The point defect V_Ga⁰ in gallium aluminum nitride (GaAlN₂) in P3m1 (36-atom host supercell) was studied in DFT (PBEsol) (remark: doubtful: the moment doesn't fit the electron count, so bands are partly filled on this k-mesh), where its net spin magnetic moment per cell equals 2.119 Bohr magnetons and its maximum spin magnetic moment on a single atom equals 0.396 Bohr magnetons.
Within DFT (PBEsol), a (001) film of AuGa (about 9 Å thick, with La for the outermost Ga) is found to have a workfunction of 3.7 eV.
The point defect Mg_Li (9-fold site) in lithium antimonide (Li₃Sb) in P6₃/mmc (doped with 1.85% magnesium) was studied in DFT (LDA) (remark: doubtful), where its net spin magnetic moment per cell equals 0.250 Bohr magnetons and its maximum spin magnetic moment on a single atom equals 0.021 Bohr magnetons.
Within PET-OMAD-S (machine-learned potential), a (112̄0) slab of strontium indium arsenide (SrIn₂As₂) in P6₃/mmc (4.3-Å-thick slab) is found to have a γ_surf of 0.6 J m⁻².
Within PBE+D3(BJ), a (010) slab of Ge3 Si1 Sn2 in Cm (4.2 Å film with H-terminated surfaces) is found to have an E_vac − E_CBM of 3.1 eV.
Within DFT (LDA), L11 CuNi in R3̄m is found to have a formation enthalpy of 0.0 eV/atom.
Within MACE-MPA-0 (machine-learned potential), the Ni-Fe compound Ni₃Fe in I4/mmm is found to have a mean atomic volume of 11 Å3/atom. In experiments on Ni3Fe (Pm-3m), the volume is 11.14 Å³/atom (diffraction).
A two-dimensional structure of boron nitride (BN) in P6̄m2 (number of layers: 1) was studied in DFT (PBEsol), where its valence band maximum below the vacuum level equals 5.9 eV.
Within DFT (r2SCAN), a (010) slab of GST-225 (Ge₂Sb₂Te₅) in Cm (6.0-Å-thick slab) is found to have a valence band maximum below the vacuum level of 4.6 eV.
Within optB86b-vdW, a (010) slab of indium(III) antimonide (InSb) in Pmmn (12.2-Å-thick slab) (remark: doubtful: it includes the strain energy of another functional's geometry) is found to have a γ_surf of 0.5 J m⁻².
the Fe-Co-Ni compound Fe₂Co₃Ni₃ in Pmmm was studied in DFT (PBEsol), where its formation enthalpy equals 0.0 eV/atom.
A (112̄0) slab of molybdenum phosphide (MoP) in P6̄m2 (8.1-Å-thick slab) was studied in PW91, where its mean density of states in a window of roughly ±0.2 eV centred on EF equals 0.955 states/eV per atom.